With PET-OMat-S (machine-learned potential), we obtain for MnP-type PtSi(010) surface (7.3 Å thick film) a surface formation energy of 1.40 J/m^2.
Calculations on the (100) surface of HfNbO4 (I-4m2) (6.0 Å film) with GGA-PBEsol yield a density of states within about 0.2 eV of the Fermi energy of 0.477 states/eV per atom.
Calculations on Pb substituting for Ga (next to 1 Ga and 3 Te) in InGa3Te2Se2 (P3m1) (1 in 12) with PET-OMat-S+D3(BJ) (machine-learned potential) yield a substitutional energy of 1.14 eV.
With HSE06, we obtain for cubic CsI(110) surface (16.5 Å thick film) an EA of 1.36 eV. As measured, CsI (Pm-3m) has an electron affinity of 0.1 eV.
With GGA-PBEsol, we obtain for trigonal Mg3Li2Au (No. 164) a density of states within about 0.2 eV of the Fermi energy of 0.340 states/eV per atom.
Calculations on ThCr2Si2-type LaCo2P2 with GGA-PBE yield a density of states within about 0.2 eV of the Fermi energy of 0.708 states/eV per atom, a near-EF spin polarization of 37.77 % and a maximum spin magnetic moment on a single atom of 0.408 μ_B. In experiments on LaCo2P2 (I4/mmm), the ordered moment is 0.4 μB (tetragonal, for Co).
Calculations on neutral O_i in cubic SnGe7 (No. 215) (supercell of 32 atoms, under germanium-rich conditions) with MACE-MPA-0 (machine-learned potential) (remark: doubtful) yield an E_f of -1.54 eV.
Calculations on P substituting for C (site 2 of 5) in Ta2Si3C5 (Cm) (1 in 15) with MACE-MPA-0 (machine-learned potential) yield a substitutional energy of 0.11 eV.
Calculations on the (110) surface of WGeSi (I4mm) (4.6 Å film) with GGA-PBE (remark: doubtful: it includes the strain energy of another functional's geometry) yield a surface formation energy of 1.84 J/m^2.
With LDA, we obtain for a sheet of orthorhombic GeS (Pnma) (2 layers) a calculated VBM–CBM gap of 1.38 eV. When GeS (Pnma) is measured, the band gap is 1.6 eV (nanostructure, 60 layers, absorption edge).
With r²SCAN, we obtain for trigonal In3NPAs(11-20) surface (No. 156) (7.9 Å thick film) a surface formation energy of 0.44 J/m^2.
With SevenNet-l3i5 (machine-learned potential), we obtain for orthorhombic Hf2SnSiO8 (No. 25) a mean atomic volume of 26.4 A^3/atom.
Calculations on a neutral Ga-on-P antisite (site 3 of 4) in InGa3P4 (R3m) (32-atom cell, from the pure elements) with PET-OMat-S+D3(BJ) (machine-learned potential) yield an E_f of 2.36 eV.
Calculations on AlNbAs2Br2 (Pm) with WC (remark: doubtful: it includes the strain energy of another functional's geometry) yield an E_f of -0.44 eV/atom.
With GGA-PBEsol, we obtain for trigonal Sn2CGe (No. 156) a density of states within about 0.2 eV of the Fermi energy of 0.211 states/eV per atom and a mean Fermi velocity ⟨vF⟩ of 4.070 10⁵ m/s.
With HSE06@PBE, we obtain for a sheet of ZrF2 a calculated VBM–CBM gap of 2.34 eV.
Calculations on TiVCN (P4/mmm) with GGA-PBEsol yield an E_f of -1.19 eV/atom.
Calculations on chalcopyrite LiGaTe2 with GGA-PBEsol yield a ⟨ε∞⟩ of 7.577 and a directionally averaged long-wavelength refractive index of 2.753.
Calculations on Sc substituting for Mo (site 2 of 3) in WMo3S8 (P1) (1 in 12) with r2SCAN+D3(BJ)-ATM (remark: doubtful) yield a total spin magnetic moment of the cell of 0.444 μ_B and a maximum spin magnetic moment on a single atom of 0.091 μ_B.
With LDA, we obtain for rhombohedral Ga4AlP5(11-20) surface (No. 160) (5.8 Å thick film) an IP of 5.49 eV.
With GGA-PBEsol, we obtain for the (110) surface of Ta2VC3 (I4/mmm) (6.5 Å film) a work function of 3.72 eV.
With WC, we obtain for tetragonal SnSi2(100) surface (No. 141) (H-terminated 4.1 Å slab) a calculated minimum direct band gap of 1.248 eV.
Calculations on trigonal CdHgS2 (No. 156) with PET-MAD-S 1.6 (machine-learned potential) yield a mean atomic volume of 25.8 A^3/atom.
Calculations on monoclinic TaNbMo2Ir4Si4 (No. 6) with GGA-PBEsol yield an E_f of -0.72 eV/atom.